## C16H16N2S4 (space group No. 2), at p = 4 GPa
HSE06+D3 results
longest distance from S to its first shell of neighbours: 1.775 Å
change in volume: -18.42 %

## C12H16Cl4N2O6Pt (space group P-1), at 2 GPa
LDA results
volume: 9.0 Å³/atom
experimental value: C12H16Cl4N2O6Pt (P-1) at ambient pressure: volume = 11.36 Å³/atom (173 K, diffraction)

## PbS2O8 (space group No. 12)
r2SCAN+rVV10 results
remark: doubtful
hole mass (harmonic mean over directions): 4.474 m_e

## TaFeCo4 (space group No. 216)
PET-OMat-S (machine-learned potential) results
formation energy: -0.10 eV/atom

## ordered Sr0.5Ca0.5Y2O4 (space group No. 216)
HSE06 results
volume: 16.2 Å³/atom

## ZnAuSb (space group No. 186)
OFR2 results
density of states within about 0.2 eV of the Fermi level: 0.384 states/eV per atom

## weberite-type La3NbO7 (space group No. 62), +1.2% biaxial strain parallel to (100)
evGW0@r2SCAN results
computed smallest direct gap: 5.111 eV

## LiNbIrAl (space group No. 129)
r2SCAN results
density: 8.830 g/cm³
mean distance to the nearest neighbour: 2.661 Å

## cubic MgTi2O4, -3.6% biaxial strain parallel to (111)
GFN1-xTB (tight binding) results
computed band gap: 0.00 eV

## ErTi2Ga4 (space group No. 139)
PBEsol results
remark: doubtful: the run may have ended in a false, metastable or unconverged electronic or spin state
net magnetic moment: 0.36 μB/atom
experimental value: saturation moment per atom = 1.286 μB (magnetisation)

## Ta5RuGe2 (space group No. 115), in the unit cell of V5RuGe2
PBEsol results
density of states within about 0.2 eV of the Fermi level: 0.313 states/eV per atom

## ScNi2Cd (space group No. 225), in the unit cell of ScPd2Cd
r2SCAN results
net magnetic moment: 0.17 μB/atom